Calculated properties

- In3Ag5 [Amm2]: PBEsol calculated band gap Eg 0.00 eV
- YRe4Si2 [P42/mnm]: HSE12s calculated band gap Eg 0.00 eV
- ZrTiPd2, (110) film, about 13 Å thick (on the ordered crystal's own axes): HSE06 calculated band gap Eg 0.00 eV
- TaMoO4 [I41md], (110) surface, 7.3 Å film: r²SCAN+D3(BJ)-ATM calculated band gap Eg 0.00 eV
- Pb2CdS3(001) [Cmcm], 5.8 Å thick: HSE06 calculated band gap Eg 2.20 eV
- TiV2Ru [F-43m]: HSE06 calculated band gap Eg 0.00 eV
- CoNi2, film with its surfaces parallel to the (001) planes, approx. thickness 10 Å, Ru instead of the outermost Ni: HSE03 calculated band gap Eg 0.00 eV
- CaBi, film with its surfaces parallel to the (10-10) planes, approx. thickness 13 Å, Ba instead of the outermost Ca: PBEsol calculated band gap Eg 0.00 eV
- Ni6SiS2 [I4mm], (100) surface, 5.2 Å film: HSE06 calculated band gap Eg 0.00 eV
- YScCuS2Te2O14 [P1]: HSE06 calculated band gap Eg 4.05 eV
- Li2PtAl(110) [F-43m], 10.6 Å thick: HSE06 calculated band gap Eg 0.00 eV
- LaPd2GeSb(110) [P4/nmm], 6.7 Å thick: PBEsol calculated band gap Eg 0.00 eV
- 1T-TiTe2 [P-3m1], atomically thin sheet, 1L nanosheet: PBEsol calculated band gap Eg 0.00 eV; vs observed: bulk TiTe2 (P-3m1): band gap 0 eV (metallic, no gap)
- Ca4AgPd3Zn2 [C2]: HSE06 calculated band gap Eg 0.00 eV
- NbTi2Te2Se4 [C2/m]: r²SCAN+rVV10 calculated band gap Eg 0.00 eV
- SrRh2B2 [Fddd], (010) surface, 9.3 Å film: HSE06 calculated band gap Eg 0.00 eV
- SrAuBi [F-43m]: BLYP calculated band gap Eg 0.00 eV
- TaNb2W8(001) [C2/m], 20.6 Å thick: HSE06 calculated band gap Eg 0.00 eV
- TaNbAgF12 [P1]: rev-vdW-DF2 calculated band gap Eg 0.00 eV
- Ti4InC2P [P-6m2], (11-20) surface, 6.2 Å film: HSE06 calculated band gap Eg 0.00 eV
- LaAu2ZnGa2(11-20) [P-3m1], 8.7 Å thick: BEEF-vdW calculated band gap Eg 0.00 eV
- Cs4K3RbHg4Te4 [P222]: mTASK calculated band gap Eg 3.65 eV
- K2Pb2Ge2O7 [P-3]: mBEEF calculated band gap Eg 3.53 eV
- PoSbBr [P3m1], atomically thin sheet, 4-layer: HSE06+D3(BJ) calculated band gap Eg 0.00 eV
- HfTiN(11-20) [P3m1], 15.5 Å thick: HSEsol calculated band gap Eg 0.00 eV
- Ga5N2P2As [Imm2]: PBEsol calculated band gap Eg 0.44 eV
- Ti4MoN4(001) [I4/m], 8.4 Å thick: HSE06 calculated band gap Eg 0.00 eV
- Cu3Au-type MnNi3: HSE06 calculated band gap Eg 0.00 eV; vs observed: band gap 0 eV (ordered fcc, metallic, no gap)
- PdNi4S8(001) [F-43m], 4.7 Å thick: r²SCAN calculated band gap Eg 0.15 eV
- Zn2InSiAs4 [Fmm2]: r²SCAN calculated band gap Eg 0.00 eV
- Sr8RhAu2 [C2/m]: r²SCAN calculated band gap Eg 0.00 eV
- Np2Ni2In [P4/mbm]: HSEsol (remark: not the ground state) calculated band gap Eg 0.00 eV